First-principles data

Crystal & Space group & Case & Theory & Remark & Result & observed \\
\hline
PtAuNi2Si2 & P3m1 & - & LDA & - & volumetric mass density 11.63 g/cm3; average nearest-neighbor distance 2.305 Å; unit-cell parameter a 3.837 Å; lattice parameter c 6.334 Å; average Au-site bond length (10 nearest neighbors) 2.708 Å & - \\
tetragonal ordered Hf$_{0.5}$Zr$_{0.5}$WN & P4mm, no. 99 & - & SevenNet-0 (machine-learned potential) & doubtful: it relaxed to a cell whose proportions differ from the given one's by over 8%; without LO-TO splitting & maximum zone-center phonon frequency (no LO-TO splitting) 474 cm^-1 & - \\
trigonal Ge$_2$ScGaTe$_5$ & P3m1, no. 156 & - & LDA & doubtful: it includes the strain energy of another functional's geometry & heat of formation -0.39 eV/atom & - \\
HfNbGe4 & F222 & - & PBE & - & N(E) within ~0.2 eV of E$_F$ 0.320 states/eV per atom & - \\
orthorhombic TiW & Cmmm, no. 65 & under uniaxial strain of +3% in the [010] direction, other dimensions fixed & PBE & - & N(E) within ~0.2 eV of E$_F$ 1.413 states/eV per atom; mean Fermi speed 3.876 10⁵ m/s; E(ε) − E(0) 12.57 meV/atom; uniaxial tensile stress (negative in compression) 8.654 GPa & - \\
tetragonal ordered In$_{0.5}$Ga$_{0.5}$P$_{0.5}$As$_{0.5}$ & P$\bar{4}$m2, no. 115 & (001) plane strained biaxially by -0.75% & PBEsol & - & cell volume per atom 23.8 Å^3/atom & - \\
rhombohedral ScLuO$_3$ & R$\bar{3}$, no. 148 & - & MACE-MPA-0 (machine-learned potential) & - & energy relative to the R32 ordering -6.053 meV/atom & - \\
orthorhombic NbW$_3$O$_8$ & Cmmm, no. 65 & under uniaxial strain of +3% in the [001] direction & PBEsol & - & lattice parameter c 5.675 Å & - \\
orthorhombic RuSe$_2$ & Pnnm, no. 58 & - & PBEsol & without LO-TO splitting & maximum zone-center phonon frequency (no LO-TO splitting) 289 cm^-1 & - \\
tetragonal In$_3$PSb$_2$ & I4/mmm, no. 139 & under uniaxial strain of +1.6% in the [100] direction & PBE & - & cell volume per atom 26.7 Å^3/atom & - \\
rhombohedral RhCo & R$\bar{3}$m, no. 166 & - & PBEsol & - & magnetic moment per atom 1.15 μB per atom & - \\
antiperovskite Fe$_3$PdN & - & - & r2SCAN & - & magnetic moment per atom 1.75 μB per atom & - \\
triclinic Bi$_3$SbSTe$_5$ & P1, no. 1 & - & GLLB-SC & - & calculated band gap 0.70 eV & - \\
monoclinic ZnWO$_4$ & - & (100) plane strained biaxially by -1% & PBE & - & cell volume per atom 11.3 Å^3/atom & unstrained ZnWO4 (P2/c): volume 11.07 Å³/atom (293 K, diffraction) \\
monoclinic Ni$_3$Al$_4$ & C2/m, no. 12 & - & PBE+rVV10L & - & N(E) within ~0.2 eV of E$_F$ 0.497 states/eV per atom & - \\
L10 CoPt & P4/mmm & - & PBE & - & ω$_p$ ∥ c 6.355 eV; ρ × λ (directional average) 6.245 10⁻¹⁶ Ω m²; resistivity–mean free path product in the basal plane 5.863 10⁻¹⁶ Ω m²; ρλ product along [001] 7.181 10⁻¹⁶ Ω m² & - \\
monoclinic ordered PtGe$_{0.25}$Si$_{0.75}$ & Pm, no. 6 & - & PBE & - & unit-cell parameter a 5.709 Å; b lattice parameter 3.651 Å; lattice parameter c 6.048 Å; volumetric mass density 12.35 g/cm3; average nearest-neighbor distance 2.447 Å; β angle of the conventional unit cell 90.19 deg & - \\
defect chalcopyrite CdGa$_2$Te$_4$ & I$\bar{4}$, no. 82 & - & LDA & doubtful & average high-frequency dielectric constant 10.91; directionally averaged long-wavelength refractive index 3.303 & refractive index 3 (spectroscopic ellipsometry) \\
orthorhombic ordered Ga$_{0.5}$Al$_{0.5}$P$_{0.5}$As$_{0.5}$ & Pmm2, no. 25 & under uniaxial strain of -1.6% in the [010] direction & rSCAN & - & cell volume per atom 21.5 Å^3/atom & - \\
2H-Si$_{0.5}$Ge$_{0.5}$ & - & (11$\bar{2}$0) plane strained biaxially by +1.2% & PBEsol & without LO-TO splitting & maximum zone-center phonon frequency (no LO-TO splitting) 402 cm^-1 & Si0.5Ge0.5 (diamond-type random alloy, Fd-3m): highest zone-centre phonon 490 cm⁻¹ (film, 300 K, Raman scattering) \\
orthorhombic TiSiO$_4$ & Cmmm, no. 65 & at the lattice parameters of SiGeO$_4$ & HSE06 & - & calculated band gap 2.70 eV & - \\
rhombohedral ZnGaPS & R3m, no. 160 & - & HSE06@PBE & - & calculated band gap 2.78 eV & - \\
NbAlMo & P3m1 & - & PBEsol & - & calculated band gap 0.00 eV & - \\
rhombohedral PtAu & R$\bar{3}$m, no. 166 & (0001) plane strained biaxially by +1.6% & EAM (force field) & - & E(ε) − E(0) 6.768 meV/atom; average in-plane stress (tensile positive) 3.827 GPa & - \\
monoclinic SnSSe & Cm, no. 8 & (001) plane strained biaxially by -1% & r2SCAN+D3(BJ) & - & hole effective mass m$_h$* harmonically averaged over directions 0.443 m_0; E(ε) − E(0) 1.278 meV/atom; average in-plane stress (tensile positive) -0.797 GPa & - \\
tetragonal ordered Mg$_{0.2}$Hg$_{0.8}$S & I$\bar{4}$m2, no. 119 & - & PBEsol & - & G$_{Hill}$ 16.01 GPa; Young's modulus (Voigt–Reuss–Hill average) 44.07 GPa; second-order elastic constant C$_{11}$ 88.02 GPa; second-order elastic constant C$_{12}$ 39.00 GPa; second-order elastic constant C$_{13}$ 53.39 GPa; second-order elastic constant C$_{33}$ 67.79 GPa & - \\
monoclinic TiSi$_2$O$_6$ & C2, no. 5 & - & PBEsol & - & hole effective mass m$_h$* harmonically averaged over directions 2.721 m_0 & - \\
rhombohedral AuAsO$_2$ & R$\bar{3}$m, no. 166 & - & PBE & - & cell volume per atom 14.9 Å^3/atom & - \\
PtNiGeSi & Pmc21 & +0.5% biaxial strain in the (001) plane & PBEsol & - & N(E) within ~0.2 eV of E$_F$ 0.262 states/eV per atom; E(ε) − E(0) 0.550 meV/atom; average in-plane stress (tensile positive) 1.188 GPa & - \\
anatase HfO$_2$ & I4$_1$/amd, no. 141 & - & PBEsol & - & cell volume per atom 14.0 Å^3/atom & HfO2 (P21/c): volume 11.53 Å³/atom (diffraction) \\
cubic Cs$_2$CuF$_6$ & Fm$\bar{3}$m, no. 225 & under uniaxial strain of -3% in the [111] direction, other dimensions fixed & vdW-DF-cx & - & N(E) within ~0.2 eV of E$_F$ 0.935 states/eV per atom; maximum spin magnetic moment on a single atom 0.000 Bohr magnetons & - \\
PtAl4 & Ccce & - & PBE & - & N(E) within ~0.2 eV of E$_F$ 0.380 states/eV per atom & - \\